DFT-LDA gives a TiWGe₂Si₂(110) slab in F222 (6.2 Å slab) a N(E) within ~0.2 eV of EF of 0.577 states/eV per atom.
PW91 predicts that a D019 Fe₃Ga(0001) slab (8.2 Å slab) has a N(E) within ~0.2 eV of EF of 0.830 states/eV per atom, a spin polarization near the Fermi level of -36.68 % and a largest single-site spin moment (m_max) of 2.455 Bohr magnetons.
r²SCAN predicts that a Fe₂CoNi(110) slab in P4/mmm (4.1 Å slab) (remark: doubtful: the cells may differ in a second way, such as a distortion that only some of them made, so their differences needn't come from the stated change) has a N(E) within ~0.2 eV of EF of 0.482 states/eV per atom and a spin polarization near the Fermi level of -37.72 %.
GGA-PBEsol predicts that a Nb₂TaCN₂(110) slab in I4mm (8.8 Å slab) has a N(E) within ~0.2 eV of EF of 0.439 states/eV per atom.
GGA-PBEsol predicts that the (0001) surface of Al2Cu in P-3m1 (6.2 Å film) (remark: doubtful) has a N(E) within ~0.2 eV of EF of 0.405 states/eV per atom.
GGA-PBEsol gives a Hf₃O₈(010) slab in Cmmm (16.8 Å slab) a N(E) within ~0.2 eV of EF of 1.287 states/eV per atom.
DFT-LDA gives a sheet of Zn3SiSe in P3m1 (3 layers) a N(E) within ~0.2 eV of EF of 0.179 states/eV per atom.
LDA (VWN) predicts that a titanium monosilicide(010) slab in Cmmm (6.2 Å slab) has a N(E) within ~0.2 eV of EF of 0.748 states/eV per atom.
GGA-PBE gives a δ′-LiAl₃(111) slab in Pm3̄m (16.3 Å slab) (remark: doubtful) a N(E) within ~0.2 eV of EF of 0.420 states/eV per atom.
DFT-LDA gives a HfZr₃(0001) slab in P6₃/mmc (10.2 Å slab) a N(E) within ~0.2 eV of EF of 1.460 states/eV per atom.
When Ru2FeSn (Fm-3m) is measured, the ordered moment is 3.16 μB (for Fe, at 15 K, by neutron diffraction, on a powder). WC gives L21 Ru₂FeSn a N(E) within ~0.2 eV of EF of 0.631 states/eV per atom, a mean carrier speed at the Fermi energy of 3.468 10⁵ m/s, a spin polarization near the Fermi level of 62.44 % and a largest single-site spin moment (m_max) of 3.056 Bohr magnetons.
PBE+D3(BJ) predicts that 1T-tantalum(IV) selenide has a N(E) within ~0.2 eV of EF of 0.482 states/eV per atom and a mean carrier speed at the Fermi energy of 5.728 10⁵ m/s.
DFT-LDA gives a PdAuIn₄Sb₄(010) slab in C222 (11.8 Å slab) (remark: doubtful) a N(E) within ~0.2 eV of EF of 0.437 states/eV per atom.
vdW-DF-C09 gives a HfZr₄N₅(001) slab in I4/m (6.8 Å slab) (remark: doubtful) a N(E) within ~0.2 eV of EF of 0.288 states/eV per atom.
GGA-PBEsol predicts that a NaYBi(100) slab in I4/mmm (9.6 Å slab) has a N(E) within ~0.2 eV of EF of 0.816 states/eV per atom.
GGA-PBE gives a slab model of the (010) surface of Ba₃Al₂Si₂ (thickness ≈ 10 Å, La substituted for the outermost Ba) a N(E) within ~0.2 eV of EF of 0.736 states/eV per atom.
r²SCAN predicts that a TiZrN₂(110) slab in P4/mmm (4.4 Å slab) has a N(E) within ~0.2 eV of EF of 0.533 states/eV per atom.
GGA-PBE predicts that a slab model of the (100) surface of Pd₂Au₃ (approx. thickness: 8 Å, orientation: {211} (parent cubic basis), substitution: Co for outermost Pd) has a N(E) within ~0.2 eV of EF of 1.336 states/eV per atom, a spin polarization near the Fermi level of -71.81 % and a largest single-site spin moment (m_max) of 1.941 Bohr magnetons.
PBE+D3(BJ) predicts that NiBNBi in P4/nmm has a N(E) within ~0.2 eV of EF of 0.228 states/eV per atom.
PBE+D3(BJ) gives ZrSnS₄ in C2/m a N(E) within ~0.2 eV of EF of 0.089 states/eV per atom.
PW91 predicts that a FeB-type hafnium monosilicide(100) slab (3.5 Å slab) has a N(E) within ~0.2 eV of EF of 0.839 states/eV per atom.
GGA-PBE gives the (100) surface of TiVO4 in Cmmm (9.8 Å film) a N(E) within ~0.2 eV of EF of 0.336 states/eV per atom, a spin polarization near the Fermi level of 97.95 % and a largest single-site spin moment (m_max) of 0.989 Bohr magnetons.
GGA-PBEsol gives a NbIrSi(001) slab in Pnma (7.3 Å slab) a N(E) within ~0.2 eV of EF of 0.759 states/eV per atom.
revPBE gives a slab model of the (101̄0) surface of RuAl₂ (approx. thickness: 15 Å, orientation: {211} (parent cubic basis), substitution: Si for outermost Al) (remark: doubtful) a N(E) within ~0.2 eV of EF of 0.601 states/eV per atom.
GGA-PBE predicts that the (110) surface of HfZrN2 in P4/mmm (9.1 Å film) has a N(E) within ~0.2 eV of EF of 0.424 states/eV per atom.
r²SCAN gives In₂NP in P3m1 a N(E) within ~0.2 eV of EF of 0.092 states/eV per atom.
GGA-PBEsol gives a (110) film of AgCuAl2 (about 8 Å thick, with Au for the outermost Ag) (remark: doubtful) a N(E) within ~0.2 eV of EF of 0.357 states/eV per atom.
WC gives a WMo₂(001) slab in Fmmm (20.0 Å slab) a N(E) within ~0.2 eV of EF of 0.695 states/eV per atom.
GGA-PBEsol gives NbNiAl2 in I-4m2 a N(E) within ~0.2 eV of EF of 0.854 states/eV per atom and a mean carrier speed at the Fermi energy of 2.904 10⁵ m/s.
GGA-PBE predicts that Ti₃Sn₂Sb₂ in C2/m has a N(E) within ~0.2 eV of EF of 0.845 states/eV per atom.
GGA-PBEsol predicts that AuCu3-type YSn3 in Pm-3m (remark: doubtful) has a N(E) within ~0.2 eV of EF of 0.485 states/eV per atom.
GGA-PBEsol predicts that a ZrMn₂ Laves phase(101̄0) slab (8.4 Å slab) has a N(E) within ~0.2 eV of EF of 1.247 states/eV per atom, a spin polarization near the Fermi level of 10.17 % and a largest single-site spin moment (m_max) of 3.010 Bohr magnetons.